Calculated properties

At the r²SCAN+U level, Na2UPuBr8 (P2/m) shows a U spin moment magnitude (with SOC) of 2.65 μB, a Pu spin moment magnitude (with SOC) of 4.65 μB and a net spin moment with SOC of 7.75 μB per formula unit.
According to r²SCAN, Ca4YPd5 (P4/mmm) has a G-modulus of 27.3 GPa, a modulus of elasticity in tension of 71.8 GPa, a Poisson's ratio (μ) of 0.31, a volumetric mass density of 6.01 g/cm³, a bulk modulus −V(∂P/∂V) of 64.2 GPa and a universal anisotropy index A^U of 0.01.
According to r²SCAN+rVV10, Ag2SiTe2Se (Cmc21) has a bulk modulus of 49 GPa.
At the r²SCAN+rVV10 level, C4H4CdN6S4 (C2/c) shows a volume of 13.5 Å3/atom. As measured, it has a volume of 13.90 Å³/atom (293 K, diffraction).
According to r²SCAN+rVV10, Cs3Fe2S4 (Pnma) has an a-axis electron effective mass of 16 m0.
According to r²SCAN, Hf3RhCu2 (Cmmm) has a ΔHf of -0.38 eV/atom.
According to r²SCAN, Ag2GaSnS4 (I-4) has an EF-referenced center of mass of the occupied Sn 5s partial DOS of -6.95 eV, a n(Sn 5p) per atom summed over filled states of 1.7, a n(S 3p) per atom summed over filled states of 4.7 and an EF-referenced center of mass of the occupied S 3p partial DOS of -4.01 eV.
According to r²SCAN+rVV10, RbK2OI (P4/mmm) has an average Bader volume per Rb atom of 27.8 Å3, an average Bader volume per K atom of 22.6 Å3, an average Bader volume per O atom of 21.9 Å3 and an average Bader volume per I atom of 58.0 Å3.
At the r²SCAN level, YRhZn (Pnma) shows a reflection dip wavelength λ_dip of 430 nm and a reflectance at the dip of 55 %.
At the r²SCAN+rVV10 shifted to the HSE06 gap level, CsAgSrBr4 (P21/m) shows an energy at which direct absorption first reaches 1 per micrometre of 4.45 eV, a calculated absorption onset relative to the band gap of 0.28 eV, an energy at which direct absorption first reaches 10 per micrometre of 5.44 eV, a direct-transition absorption coefficient α(589 nm) of 0.00 per μm and an ideal solar cell efficiency η (thickness L = 0.5 μm, direct absorption) of 0.0 %.
According to r²SCAN, MgZnS2 (Cm) has a bulk modulus of 68 GPa.
At the r²SCAN+rVV10 level, SrGaAs (Pnma) shows a bare plasma frequency ωpl of 0.89 eV, an rms electron group velocity at EF of 4.37 ×10⁵ m/s, a λ × ρ0 of 296 ×10⁻¹⁶ Ω m², a smallest intraband plasma frequency of 0.56 eV, a maximum Drude plasma frequency of 1.25 eV and a resistivity–mean free path product along the best axis of 161 ×10⁻¹⁶ Ω m².
At the HSE level, EuOsGeSi (P21/m) shows a calculated band gap of 0.00 eV.
According to r²SCAN, Y3Sc3ReTe2 (P-62m) has an average interband ε₂ between 800 and 2500 nm of 29.
According to r²SCAN, Ca4PdN (C2/c) has a Re εr at 633 nm wavelength of -1.8 and an imaginary permittivity ε″ at 633 nm of 5.3.
At the r²SCAN level, Ni8RuPt2 (P-1) shows an average QTAIM charge of Ni of 0.16 e, an average QTAIM charge of Ru of 0.04 e and an average QTAIM charge of Pt of -0.67 e.